Computed values

Compound & Symmetry & System & lab value & Functional & Remark & Result \\
\hline
Hg3SSeTe & P3m1 & - & - & PBE+D3 & - & lowest zone-center optical phonon frequency (negative if imaginary) 11.93 1/cm \\
wurtzite ZnO & P63mc & - & band gap 3.4 eV & GW (G0W0 from PBE) & - & calculated bandgap 1.92 eV \\
RuPtCu2Al8 & C222 & -2.25% biaxial strain in the (001) plane & - & PBE & - & calculated bandgap 0.00 eV \\
HfTa2NbC4 & Cm & -0.75% equibiaxial strain in (001) & - & PET-MAD-S 1.6 (machine-learned potential) & - & average volume per atom 11.3 Å³/atom \\
hexagonal GeO2 & - & - & band gap 6.6 eV (hexagonal, quartz type) & HSE06@PBE & - & calculated lowest direct bandgap 5.109 eV \\
ordered Zr0.5Ti0.5Si2 & F222 & -0.8% equibiaxial strain in (010) & - & PET-OMat-S (machine-learned potential) & - & strain energy per atom 2.141 meV/atom; avg. in-plane stress (+ = tension) -2.851 GPa \\
MnAs2O4 & P42/mbc & - & - & LDA & not the ground state & largest atomic spin magnetic moment 4.692 Bohr magnetons \\
KPCO & R3m & - & - & PBEsol & - & calculated lowest direct bandgap 3.550 eV \\